BaTiO3 [Amm2], at 9 GPa | DFT-HSE06 | calculated E_g^dir 3.695 eV; vs observed: BaTiO3 (tetragonal, P4mm) at ambient pressure: smallest direct gap = 3.05 eV (single crystal, 298 K, from k^2 extrapolation, optical absorption edge)
rhombohedral Cd2IP [No. 160] | PBE0@PBE | calculated E_g^dir 1.490 eV
tetragonal HfO6Sr2Zr [No. 99] | rSCAN | calculated E_g^dir 4.162 eV
monoclinic Au2PbS3 [No. 9], -0.5% [010] uniaxial strain | HSE06@PBE | calculated E_g^dir 0.869 eV
orthorhombic Ba2BeO3 [No. 64] | PBE0@PBE | calculated E_g^dir 5.258 eV
vacancy-ordered double perovskite Cl6K2Ti [No. 225], -0.8% [110] uniaxial strain | DFT-r2SCAN | calculated E_g^dir 2.396 eV
α-AlLiO2 [No. 166], +2.4% (0001) biaxial strain, out-of-plane dimension fixed | rSCAN | calculated E_g^dir 7.005 eV
CdZnSnO4 [Imma] | DFT (LDA) | calculated E_g^dir 0.470 eV
orthorhombic CdO4Sn2Zn [No. 25] | PBE0 | calculated E_g^dir 2.629 eV
tetragonal AuO4Re [No. 88], in the unit cell of AgReO4 | DFT-PBEsol | calculated E_g^dir 0.808 eV
orthorhombic GeO6Si2 [No. 21], biaxially strained by +1% in the (001) plane | DFT (LDA) | calculated E_g^dir 4.681 eV
cubic O6Sr2TiZr [No. 225], +3% [111] uniaxial strain, lateral dimensions fixed | DFT-PBE | calculated E_g^dir 2.385 eV
cubic CsF6NiRb [No. 216] | DFT-HSE06 | calculated E_g^dir 4.435 eV
WMoO6 [P4/n] | HSE06@PBE | calculated E_g^dir 2.157 eV
LiNO2 [Imm2] | PBE0@PBE | calculated E_g^dir 4.958 eV
hexagonal MoS2Se2W [No. 187], +1.5% (0001) biaxial strain, out-of-plane dimension fixed | PBE+D3(BJ) | calculated E_g^dir 0.986 eV; vs observed: MoS2Se2W (alloy, P63/mmc): optical gap = 1.74 eV (nanostructure, UV-Vis absorbance)